DFT results

rev-vdW-DF2 run on Al2B3N4P in Cm, no. 8, at 6 GPa finished: unit cell dimension a = 21.55 angstrom, unit-cell edge length b = 2.865 angstrom, unit-cell edge length c = 3.335 angstrom, ρ = 2.797 g/cm^3, avg. NN distance rNN = 1.537 angstrom, minimum first-shell distance around B = 1.391 angstrom
r2SCAN run on Ni2GeO4 in Fd-3m finished: unit cell dimension a = 8.227 angstrom, ρ = 6.061 g/cm^3, avg. NN distance rNN = 1.862 angstrom, minimum first-shell distance around Ge = 1.786 angstrom, longest center-to-vertex distance in the Ge coordination polyhedron = 1.786 angstrom; vs measured: a = 8.2 Å (spinel)
r2SCAN run on rock-salt yttrium monotelluride in Fm-3m, no. 225 finished: unit cell dimension a = 6.164 angstrom, ρ = 6.139 g/cm^3, avg. NN distance rNN = 3.082 angstrom; vs measured: a = 6.098 Å (NaCl type, 298 K)
PBE run on Hf3S5Te, two-dimensional crystal finished: unit cell dimension a = 3.703 angstrom, unit-cell edge length b = 19.22 angstrom, avg. NN distance rNN = 2.580 angstrom, distance between the outermost atomic planes = 3.402 angstrom
r2SCAN run on ordered In0.25Ga0.5Al0.25Sb in R3m, no. 160, +3% uniaxial strain along [0001] finished: unit cell dimension a = 4.395 angstrom, unit-cell edge length c = 44.65 angstrom, ρ = 5.124 g/cm^3, avg. NN distance rNN = 2.707 angstrom, minimum first-shell distance around Ga = 2.694 angstrom, longest center-to-vertex distance in the Ga coordination polyhedron = 2.703 angstrom
PBE+D3(BJ) run on SnSSe in P3m1, no. 156 finished: unit cell dimension a = 3.746 angstrom, unit-cell edge length c = 23.73 angstrom, ρ = 5.292 g/cm^3, avg. NN distance rNN = 2.646 angstrom, minimum first-shell distance around Sn = 2.600 angstrom, longest center-to-vertex distance in the Sn coordination polyhedron = 2.706 angstrom
PBE+D3(BJ) run on BiSbSe2Te in R3m, no. 160, +1.2% biaxial strain in the (0001) plane finished: unit cell dimension a = 4.221 angstrom, unit-cell edge length c = 28.37 angstrom, ρ = 7.011 g/cm^3, avg. NN distance rNN = 2.918 angstrom, minimum first-shell distance around Sb = 2.836 angstrom, longest center-to-vertex distance in the Sb coordination polyhedron = 3.149 angstrom; vs measured: unstrained BiSbSe2Te (R3m): a = 4.16, c = 29.41 Å (powder XRD of crushed crystals)
r2SCAN run on Li6CSe in P-6m2, at 6 GPa finished: unit cell dimension a = 3.919 angstrom, unit-cell edge length c = 7.001 angstrom, ρ = 2.365 g/cm^3, avg. NN distance rNN = 2.106 angstrom, minimum first-shell distance around C = 2.017 angstrom, longest center-to-vertex distance in the C coordination polyhedron = 2.017 angstrom
PBEsol run on nickel monosilicide (NiSi) in Pmmn, no. 59, -2.4% uniaxial strain along [010] finished: unit cell dimension a = 3.041 angstrom, unit-cell edge length b = 3.175 angstrom, unit-cell edge length c = 4.684 angstrom, ρ = 6.373 g/cm^3, avg. NN distance rNN = 2.340 angstrom, minimum first-shell distance around Ni = 2.340 angstrom; vs measured: NiSi (Pmmn): a = 3.021 Å (synchrotron powder XRD, on the paper's own axes); unstrained NiSi (B31 (MnP type), Pnma): density = 5.86 g/cm³
PBE run on ordered Sn0.5Ge0.25Si0.25 in Pm, no. 6 finished: unit cell dimension a = 7.507 angstrom, unit-cell edge length b = 4.335 angstrom, unit-cell edge length c = 10.63 angstrom, ρ = 4.869 g/cm^3, avg. NN distance rNN = 2.550 angstrom, β angle of the conventional unit cell = 90.21 deg
rVV10 run on Ta2Si4C5 in R-3m, at 4.5 GPa finished: unit cell dimension a = 3.077 angstrom, unit-cell edge length c = 45.34 angstrom, ρ = 7.161 g/cm^3, avg. NN distance rNN = 1.958 angstrom, minimum first-shell distance around Si = 1.851 angstrom, longest center-to-vertex distance in the Si coordination polyhedron = 1.930 angstrom
PBEsol run on GaSe, sheet finished: unit cell dimension a = 3.753 angstrom, avg. NN distance rNN = 2.455 angstrom, distance between the outermost atomic planes = 4.810 angstrom
PBE run on ordered Al0.5In1.5SbBi in Fmm2, no. 42, -2% uniaxial strain along [010] finished: unit cell dimension a = 9.715 angstrom, unit-cell edge length b = 9.487 angstrom, unit-cell edge length c = 10.28 angstrom, ρ = 7.240 g/cm^3, avg. NN distance rNN = 2.952 angstrom, minimum first-shell distance around Al = 2.841 angstrom
PBE run on lanthanum lead niobium oxide LaPb2NbO6 in Amm2, no. 38, -0.75% biaxial strain in the (001) plane finished: unit cell dimension a = 7.985 angstrom, unit-cell edge length b = 6.526 angstrom, unit-cell edge length c = 7.136 angstrom, ρ = 6.629 g/cm^3, avg. NN distance rNN = 2.084 angstrom, minimum first-shell distance around O = 1.825 angstrom
PBEsol run on ordered CsPbBr1.5Cl1.5 in R-3m, no. 166 finished: unit cell dimension a = 8.115 angstrom, unit-cell edge length c = 19.87 angstrom, ρ = 4.512 g/cm^3, avg. NN distance rNN = 3.094 angstrom, minimum first-shell distance around Pb = 2.806 angstrom, longest center-to-vertex distance in the Pb coordination polyhedron = 2.934 angstrom
PBEsol run on fluorite-type Ga2Au finished: unit cell dimension a = 6.083 angstrom, ρ = 9.929 g/cm^3, avg. NN distance rNN = 2.634 angstrom; vs measured: a = 6.06 Å (C1 (fluorite or antifluorite type))
PBEsol run on titanium dioxide (TiO2) in P6222, no. 180 finished: unit cell dimension a = 5.713 angstrom, unit-cell edge length c = 6.275 angstrom, ρ = 2.243 g/cm^3, avg. NN distance rNN = 1.808 angstrom, minimum nearest-neighbour distance for Ti = 1.808 angstrom; vs measured: TiO2 (tetragonal): density = 4.24 g/cm³ (X-ray)
r2SCAN run on IrCu2Al3 in Fmm2 finished: unit cell dimension a = 4.611 angstrom, unit-cell edge length b = 8.294 angstrom, unit-cell edge length c = 8.594 angstrom, ρ = 8.089 g/cm^3, avg. NN distance rNN = 2.416 angstrom
PBE run on chromium gold germanide Cr6AuGe4 in R-3m, no. 166 finished: unit cell dimension a = 5.221 angstrom, unit-cell edge length c = 19.41 angstrom
PBEsol run on zirconium diphosphide (ZrP2) in Pnma, no. 62, -1.5% uniaxial strain along [010] finished: unit cell dimension a = 6.442 angstrom, unit-cell edge length b = 3.428 angstrom, unit-cell edge length c = 8.759 angstrom, ρ = 5.259 g/cm^3, avg. NN distance rNN = 2.574 angstrom, minimum first-shell distance around P = 2.353 angstrom; vs measured: ZrP2 (Pnma): a = 6.505, b = 3.517, c = 8.757 Å (diffraction, on the paper's own axes); unstrained ZrP2 (Pnma): density = 5.098 g/cm³ (X-ray)
LDA run on CsPbFBr2 in P4/mmm finished: unit cell dimension a = 5.903 angstrom, unit-cell edge length c = 4.637 angstrom, ρ = 5.333 g/cm^3, avg. NN distance rNN = 2.859 angstrom, minimum first-shell distance around Br = 2.951 angstrom, longest center-to-vertex distance in the Br coordination polyhedron = 2.951 angstrom
PBEsol run on bcc cesium, +1.5% biaxial strain in the (111) plane finished: unit cell dimension a = 6.037 angstrom, ρ = 2.007 g/cm^3, avg. NN distance rNN = 5.126 angstrom, minimum first-shell distance around Cs = 5.126 angstrom, longest center-to-vertex distance in the Cs coordination polyhedron = 5.263 angstrom, perpendicular strain ε⊥ along the (111) normal = -1.458 %; vs measured: unstrained Cs (Im-3m): density = 1.87 g/cm³ (293 K); unstrained Cs (bcc, Im-3m): a = 6.13 Å
PBEsol run on Pt4TiSi3 in Pm, -0.8% biaxial strain in the (010) plane finished: unit cell dimension a = 5.701 angstrom, unit-cell edge length b = 3.721 angstrom, unit-cell edge length c = 5.796 angstrom, ρ = 12.35 g/cm^3, avg. NN distance rNN = 2.414 angstrom, minimum first-shell distance around Pt = 2.360 angstrom
PBE run on DyNi4B in P6/mmm finished: unit cell dimension a = 4.962 angstrom, unit-cell edge length c = 6.944 angstrom; vs measured: a = 4.986, c = 6.95 Å (298 K)
PBEsol run on orthorhombic barium chloride in Pnma, no. 62, +1.5% biaxial strain in the (100) plane finished: unit cell dimension a = 7.669 angstrom, unit-cell edge length b = 4.757 angstrom, unit-cell edge length c = 9.500 angstrom, ρ = 3.991 g/cm^3, avg. NN distance rNN = 3.113 angstrom, minimum first-shell distance around Ba = 3.078 angstrom; vs measured: BaCl2 (Pnma): a = 7.865, b = 4.731, c = 9.421 Å (quoted from Brackett et al., on the paper's own axes); unstrained BaCl2 (α, Pnma): density = 3.86 g/cm³
PBE+U run on zinc indium iron oxide Zn2InFeO5 in P63/mmc, no. 194 finished: unit cell dimension a = 3.365 angstrom, unit-cell edge length c = 22.85 angstrom; vs measured: a = 3.309, c = 22.57 Å ((1,2)-type)
PBEsol run on vanadium tungsten carbide V3WC4 in Pm-3m, no. 221 finished: unit cell dimension a = 4.188 angstrom, ρ = 8.699 g/cm^3, avg. NN distance rNN = 2.094 angstrom
PBEsol run on manganese nickel arsenide MnNiAs in P-62m, no. 189, at 6 GPa finished: unit cell dimension a = 5.979 angstrom, unit-cell edge length c = 3.491 angstrom, ρ = 8.689 g/cm^3, avg. NN distance rNN = 2.319 angstrom, mean distance d_avg of the 4 nearest atoms from the Ni site = 2.291 angstrom
r2SCAN run on Pt2Pd3Ge2Sn3 in P3m1, no. 156, at 2 GPa finished: unit cell dimension a = 4.062 angstrom, unit-cell edge length c = 13.81 angstrom, ρ = 10.19 g/cm^3, avg. NN distance rNN = 2.599 angstrom, minimum first-shell distance around Pd = 2.495 angstrom, longest center-to-vertex distance in the Pd coordination polyhedron = 2.882 angstrom
PBE+U run on silver manganese vanadium fluoride Ag6MnV2F18 in P-1, no. 2 finished: unit cell dimension a = 4.985 angstrom, unit-cell edge length b = 9.842 angstrom, unit-cell edge length c = 10.03 angstrom
PBEsol run on Hf4Ti4CN7 in Amm2, no. 38, at 5 GPa finished: unit cell dimension a = 4.356 angstrom, unit-cell edge length b = 8.720 angstrom, unit-cell edge length c = 8.721 angstrom, ρ = 10.18 g/cm^3, avg. NN distance rNN = 2.141 angstrom
PBEsol run on yttrium scandium indium nitride YSc4In3N8 in Pm, no. 6 finished: unit cell dimension a = 5.630 angstrom, unit-cell edge length b = 3.257 angstrom, unit-cell edge length c = 10.72 angstrom, ρ = 6.209 g/cm^3, avg. NN distance rNN = 2.258 angstrom, β angle of the conventional unit cell = 99.45 deg